Simulation summary

Crystal & Symmetry & Case & expt. & Method & Remark & Result \\
\hline
cubic AuNi$_4$Tm & F-43m, no. 216 & Ag dopant on an Au site, 1 in 4 & - & PBEsol & - & unit-cell parameter a 6.845 Å; mean dopant–neighbour distance over the 16 closest atoms 2.872 Å; volume change per atom 0.069 % \\
chalcopyrite CdSiSb$_2$ & - & - & - & HSE06 & - & unit-cell parameter a 6.341 Å; c lattice constant 12.04 Å; crystal density 5.271 g/cm^3; average nearest-neighbour interatomic distance 2.648 Å; shortest nearest-neighbor distance 2.591 Å \\
orthorhombic Sn$_4$IrLi & Fmmm, no. 69 & - & - & r2SCAN & - & unit-cell parameter a 9.357 Å; lattice parameter b 9.363 Å; c lattice constant 11.41 Å \\
8H-SiC & - & Fe dopant on a Si site (site 1 of 4), 12.5% Fe & - & HSE06 & - & unit-cell parameter a 3.067 Å; c lattice constant 20.12 Å; mean dopant–neighbour distance over the 4 closest atoms 1.887 Å; volume change per atom -0.222 % \\
tetragonal Pt$_2$MnMg & P4/mmm, no. 123 & - & - & PBEsol & not the ground state & unit-cell parameter a 4.105 Å; c lattice constant 3.514 Å \\
hexagonal Hf$_4$C$_2$AsS & P-6m2, no. 187 & Si dopant on an As site, 1 in 4 & - & r2SCAN & - & unit-cell parameter a 3.384 Å; c lattice constant 12.34 Å; mean dopant–neighbour distance over the 6 closest atoms 2.753 Å; volume change per atom -0.242 % \\
rhombohedral In$_2$Cu$_9$Zr & R-3m, no. 166 & - & - & r2SCAN & - & unit-cell parameter a 4.908 Å; c lattice constant 24.18 Å \\
tetragonal Ti$_4$BTe$_2$ & I4/m, no. 87 & - & - & r2SCAN & - & unit-cell parameter a 10.14 Å; c lattice constant 4.782 Å \\
SiBiTe$_3$ & - & Pb dopant on a Bi site in a sheet, 1 in 6 & - & r2SCAN & - & unit-cell parameter a 7.328 Å; thickness t measured between outermost atomic centres 4.017 Å; mean dopant–neighbour distance over the 6 closest atoms 3.211 Å; areal strain based on area per atom -0.201 % \\
tetragonal SnHf$_8$ & I4/mmm, no. 139 & - & - & r2SCAN & - & unit-cell parameter a 9.587 Å; c lattice constant 4.331 Å; crystal density 12.90 g/cm^3; average nearest-neighbour interatomic distance 3.108 Å; shortest nearest-neighbor distance 3.093 Å \\
orthorhombic NiScSi$_3$ & Cmmm, no. 65 & - & - & r2SCAN & - & unit-cell parameter a 3.832 Å; lattice parameter b 20.61 Å; c lattice constant 3.821 Å \\
Y3Pd4Ga4 & C2/m & - & - & r2SCAN & - & unit-cell parameter a 8.185 Å; lattice parameter b 14.18 Å; c lattice constant 4.164 Å \\
LiAlO2 & I41/amd & - & a = 3.887, c = 8.3 Å (powder, diffraction) & r2SCAN & - & unit-cell parameter a 3.862 Å; c lattice constant 8.284 Å \\
D019 Ga$_3$Pu & - & Zn dopant on a Ga site, 1 in 18 & - & PBEsol & not the ground state & unit-cell parameter a 6.130 Å; c lattice constant 4.551 Å; mean dopant–neighbour distance over the 12 closest atoms 2.952 Å; volume change per atom -0.107 % \\
monoclinic Al$_4$InAs$_3$Sb$_2$ & Cm, no. 8 & - & - & r2SCAN & - & unit-cell parameter a 13.89 Å; lattice parameter b 4.219 Å; c lattice constant 10.31 Å \\
hexagonal perovskite Ta$_4$Ba$_5$O$_{15}$ & - & Bi dopant on a Ta site (3-fold site), 1 in 4 & - & r2SCAN & - & unit-cell parameter a 5.842 Å; c lattice constant 11.92 Å; mean dopant–neighbour distance over the 3 closest atoms 1.994 Å; volume change per atom 2.106 % \\
tetragonal CuAuNi$_2$ & P4mm, no. 99 & Pt dopant on a Ni site (12-fold site), 1 in 16 & - & r2SCAN & - & unit-cell parameter a 2.729 Å; c lattice constant 6.857 Å; mean dopant–neighbour distance over the 12 closest atoms 2.595 Å; volume change per atom 1.528 % \\
delafossite CoPtO$_2$ & - & Mn dopant on a Pt site, 1 in 7 & - & r2SCAN & - & unit-cell parameter a 2.825 Å; c lattice constant 17.84 Å; mean dopant–neighbour distance over the 2 closest atoms 1.980 Å; volume change per atom 0.046 % \\
Y3Sc4InN8 & P-4m2 & - & - & r2SCAN & - & unit-cell parameter a 4.693 Å; c lattice constant 9.313 Å \\
tetragonal Ga$_2$NiFe & P4/mmm, no. 123 & Zn dopant on a Ga site, 1 in 16 & - & r2SCAN & - & unit-cell parameter a 3.990 Å; c lattice constant 2.940 Å; mean dopant–neighbour distance over the 8 closest atoms 2.498 Å; volume change per atom -0.125 % \\
monoclinic CSiO$_4$ & P2$_1$, no. 4 & Al dopant on a C site, 1 in 4 & - & r2SCAN & - & unit-cell parameter a 4.612 Å; lattice parameter b 4.645 Å; c lattice constant 6.322 Å; mean dopant–neighbour distance over the 4 closest atoms 1.740 Å; volume change per atom 14.66 % \\
trirutile Ta$_2$MgO$_6$ & - & Cd dopant on a Ta site, 1 in 8 & - & r2SCAN & - & unit-cell parameter a 4.749 Å; c lattice constant 9.274 Å; mean dopant–neighbour distance over the 6 closest atoms 2.163 Å; volume change per atom 1.979 % \\
monoclinic Ga$_2$InTeSe$_2$ & Cm, no. 8 & - & - & r2SCAN+D3(BJ) & - & unit-cell parameter a 20.51 Å; lattice parameter b 3.939 Å; c lattice constant 8.706 Å; crystal density 5.295 g/cm^3; average nearest-neighbour interatomic distance 2.530 Å; lattice parameter β (conventional cell) 105.7 ° \\
tetradymite-type Bi$_2$Se$_2$Te & - & Ru dopant on a Bi site, 1 in 14 & - & r2SCAN+rVV10 & - & unit-cell parameter a 4.200 Å; c lattice constant 29.60 Å; mean dopant–neighbour distance over the 6 closest atoms 2.640 Å; volume change per atom -2.874 % \\